Task: estimate the DD-RSH-CAM result for ScTlSe2O8 in #164.
Answer: calculated bandgap 7.65 eV

Task: estimate the PET-OMat-S (machine-learned potential) result for Rb2CaMn2Te4 in #12.
Answer: Hill-averaged shear modulus GH 10.43 GPa, Hill-averaged Young's modulus 26.41 GPa, Voigt-Reuss-Hill Poisson ratio ν_VRH 0.266, polycrystalline P-wave velocity 2.772 km/s, S-wave velocity of the polycrystalline material 1.565 km/s and elastic Debye temperature θD 157.0 K

Q: What does rVV10 give for indium monoselenide in #12 (+2% uniaxial strain along [100], other dimensions held) (remark: doubtful: it relaxed to a cell whose proportions differ from the given one's by over 8%)?
A: The energy relative to the unstrained structure is 3.307 meV atom⁻¹ and the uniaxial stress (+ tensile, − compressive) is 1.863 GPa.

Task: estimate the HSE result for ZrTiPd2Si2 in R3m (+0.8% biaxial strain in the (11-20) plane).
Answer: unit-cell parameter a 4.215 Å, c-axis lattice parameter 20.80 Å, mass density 6.400 g/cc, mean nearest-neighbor separation 2.531 Å, minimum first-shell coordination distance d_min of Si 2.495 Å and longest Si–neighbour distance in the first coordination sphere 3.008 Å

Task: estimate the DFT-LDA result for LaMn2In2B in P4/mmm (remark: doubtful: it includes the strain energy of another functional's geometry).
Answer: enthalpy of formation -0.02 eV/atom

Q: What does HSE give for Mg6BiSbN in #216 (+3% biaxial strain in the (001) plane, other dimensions held)?
A: The electronic density of states near the Fermi level (within about 0.2 eV) is 0.316 states/eV per atom.

Q: What does GGA-PBEsol give for ordered Hf0.5Zr0.5Sb0.5P0.5 in #187 (remark: without LO-TO splitting)?
A: The highest Γ-point phonon frequency is 385 cm⁻¹.

Task: estimate the EAM (force field) result for Fe2Co2Pd5Au3 in #8 (remark: without LO-TO splitting).
Answer: highest Γ-point phonon frequency 222 cm⁻¹

Q: What does HSE give for MoAl5 in #167?
A: The mean atomic volume is 15.2 Å^3/atom.
As measured, MoAl5 (R-3c) has a volume of 15.47 Å³/atom (diffraction).

Task: estimate the mBEEF result for Sn2TiS3Te3 in #156 (remark: doubtful: it includes the strain energy of another functional's geometry).
Answer: enthalpy of formation -0.47 eV/atom

Q: What does GGA-PBEsol give for antimony telluride in #167 (+2% uniaxial strain along [1-100])?
A: The energy relative to the unstrained structure is -1.271 meV atom⁻¹ and the uniaxial stress (+ tensile, − compressive) is 0.164 GPa.

Q: What does SevenNet-0 (machine-learned potential) give for ordered Sr2.5Ca0.5Cd2 in #123 (-1% biaxial strain in the (001) plane)?
A: The energy relative to the unstrained structure is 0.375 meV atom⁻¹ and the direction-averaged in-plane stress σip (positive for tension) is -0.166 GPa.

Q: What does HSE give for V2GaS4 in #141 (+1% uniaxial strain along [110])?
A: The magnetization M is 0.00 μB/atom.

Q: What does PET-OMAD-S (machine-learned potential) give for Mo10B4AsP in #97 (+2% uniaxial strain along [100], other dimensions held)?
A: The energy relative to the unstrained structure is 5.762 meV atom⁻¹ and the uniaxial stress (+ tensile, − compressive) is 7.319 GPa.

Task: estimate the DFT-LDA result for YB6 in Pm-3m (+3% uniaxial strain along [111]).
Answer: electronic density of states near the Fermi level (within about 0.2 eV) 0.120 states/eV per atom

Q: What does r²SCAN give for MnFe6Pt in #25?
A: The electronic density of states near the Fermi level (within about 0.2 eV) is 0.620 states/eV per atom, the near-EF spin polarization is -56.23 % and the largest on-site spin moment is 3.495 μ_B.